When As1 Bi3 S6 (Cmc2_1) is calculated with PET-MAD-S 1.6 (machine-learned potential), the E_f is -0.3 eV atom⁻¹.
When Cu1 Ni3 Rh1 Ta1 (R3m) is calculated with rMS-RPBEl, the E_f is -0.2 eV atom⁻¹.
When CaZn3Ga (I4mm) is calculated with WC (remark: doubtful: it includes the strain energy of another functional's geometry), the E_f is -0.3 eV atom⁻¹.
When Ba4LaO5 (I4) is calculated with WC (remark: doubtful: it includes the strain energy of another functional's geometry), the E_f is -2.8 eV atom⁻¹.
We ran HSE06 on Mo1 Nb2 Si2 (P4/mbm) and found that its E_f is -0.6 eV atom⁻¹.
When C1 Ge3 Si4 (I-42m) is calculated with r2SCAN+SOC (remark: doubtful: it includes the strain energy of another functional's geometry), the E_f is 0.1 eV atom⁻¹.
When Al1 As1 Zr4 (P4/mcc) is calculated with r2SCAN, the E_f is -0.7 eV atom⁻¹.
We ran OFR2 on InGa4NAs4 (R3m) (remark: doubtful: it includes the strain energy of another functional's geometry) and found that its E_f is -0.3 eV atom⁻¹.
We ran PET-OMAD-S (machine-learned potential) on Ag2 Sn1 Zn2 (P4/mbm) and found that its E_f is 0.0 eV atom⁻¹.
We ran mBEEF on Au1 Cu2 Pd4 Sn1 (Amm2) (remark: doubtful: it includes the strain energy of another functional's geometry) and found that its E_f is -0.3 eV atom⁻¹.
In experiments on CaTiO3 (Pnma), the formation enthalpy is -1660.6 kJ/mol (298 K). We ran PBEsol on tetragonal CaTiO3 (I4/mcm) and found that its E_f is -3.3 eV atom⁻¹.
We ran PET-OMAD-S (machine-learned potential) on Cs2Cu2Cd2Se3S (Cm) and found that its E_f is -0.7 eV atom⁻¹.
When Cu2 Ir2 O1 S5 (P1) is calculated with LDA (remark: doubtful: it includes the strain energy of another functional's geometry), the E_f is -0.5 eV atom⁻¹.
When ordered GaP0.5As0.5 (P2_1/m) is calculated with PET-OMAD-S (machine-learned potential), the E_f is -0.2 eV atom⁻¹.
We ran HSE06 on In4Al3N7 (I-4m2) and found that its E_f is -0.5 eV atom⁻¹.
We ran SCAN+rVV10 on Ba4 S4 Se3 Te1 (Cm) (remark: doubtful: it includes the strain energy of another functional's geometry) and found that its E_f is -1.6 eV atom⁻¹.
We ran r2SCAN on Pd2 Sn1 (Pnma) (remark: doubtful: it includes the strain energy of another functional's geometry) and found that its E_f is -0.5 eV atom⁻¹.
We ran HSE06 on Ni1 Ta1 Ti2 (P4/mmm) (remark: doubtful: it includes the strain energy of another functional's geometry) and found that its E_f is -0.2 eV atom⁻¹.
In the lab, Zr2Cu (I4/mmm) shows a formation enthalpy of -32.85 kJ/mol (high-temperature calorimetry). When tetragonal Zr2Cu is calculated with r2SCAN, the E_f is -0.1 eV atom⁻¹.
We ran PET-MAD-S 1.6 (machine-learned potential) on Cu1 Mg6 Pd2 (P-3m1) and found that its E_f is -0.3 eV atom⁻¹.
When Bi1 Te4 Tl5 (C2/m) is calculated with HSE06, the E_f is -0.3 eV atom⁻¹.
When Cu1 Hf1 P2 (P4/nmm) is calculated with PBEsol, the E_f is -0.8 eV atom⁻¹.
We ran rev-vdW-DF2 on a 2D form of Mo1 Se2 Te2 W1 (C2/m) (1 layer) and found that its E_f is -0.3 eV atom⁻¹.
We ran HSE06 on Ir2 Ti1 (Cmmm) (remark: doubtful: it includes the strain energy of another functional's geometry) and found that its E_f is -0.9 eV atom⁻¹.